| crystal | space group | system | observed | functional | result |
|---|---|---|---|---|---|
| tetragonal W₅Ge₃ | I4/mcm, No. 140 | [100]–[001] shear strain: +4.5% | - | BEEF-vdW | average DOS within approximately ±0.4 eV of the Fermi level 0.618 states/eV per atom |
| Cu2PdAuSn2 | P4/nmm | - | - | LDA | average DOS within approximately ±0.4 eV of the Fermi level 0.344 states/eV per atom |
| RuIrNi4Al2C | P4/mmm | +3.6% uniaxial strain along [110], other dimensions held | - | LDA | average DOS within approximately ±0.4 eV of the Fermi level 0.699 states/eV per atom |
| trüstedtite (trinickel tetraselenide) | - | - | - | HSE12s | average DOS within approximately ±0.4 eV of the Fermi level 0.428 states/eV per atom |
| trigonal In₅AlN₃As₃ | P3m1, No. 156 | - | - | MS-B86bl | average DOS within approximately ±0.4 eV of the Fermi level 0.088 states/eV per atom |
| monoclinic W₂MoAl₇Co | Cm, No. 8 | - | - | GGA-PBEsol | average DOS within approximately ±0.4 eV of the Fermi level 0.565 states/eV per atom; arithmetic mean of the Voigt and Reuss shear moduli 80.41 GPa; aggregate Young's modulus Y (VRH) 207.3 GPa; polycrystalline Poisson's ratio ν (Hill average) 0.289; polycrystalline longitudinal sound velocity 6.024 km/s; polycrystalline transverse sound velocity 3.281 km/s |
| tetragonal manganese mononitride | - | - | MnN (theta-MnN, tetragonally distorted NaCl type, I4/mmm): ordered moment = 3.3 μB (for Mn, 300 K, neutron powder diffraction) | LAK | average DOS within approximately ±0.4 eV of the Fermi level 0.285 states/eV per atom; maximum spin magnetic moment on a single atom 3.683 Bohr magnetons |
| trigonal VZr₂Pt₂S₁₀ | P-3m1, No. 164 | - | - | r2SCAN+D3(BJ) | average DOS within approximately ±0.4 eV of the Fermi level 0.224 states/eV per atom; near-EF spin polarization 67.04 %; maximum spin magnetic moment on a single atom 1.349 Bohr magnetons |
| orthorhombic Nb₃VPt₈ | Immm, No. 71 | - | - | LAK | average DOS within approximately ±0.4 eV of the Fermi level 0.452 states/eV per atom |
| Nb2Co3Zn2 | R-3m | no spin | - | r²SCAN | average DOS within approximately ±0.4 eV of the Fermi level 0.589 states/eV per atom; ΔE vs. the FM-initialized calculation 91.76 meV per Co atom |
| TiMo2S8 | C2/m | - | - | HSE | average DOS within approximately ±0.4 eV of the Fermi level 0.315 states/eV per atom |
| orthorhombic Pt₂Ni₃CoAl₆ | Amm2, No. 38 | - | - | PBEsol+SOC | average DOS within approximately ±0.4 eV of the Fermi level 0.478 states/eV per atom; maximum spin magnetic moment on a single atom 0.414 Bohr magnetons; maximum absolute local orbital moment 0.016 Bohr magnetons |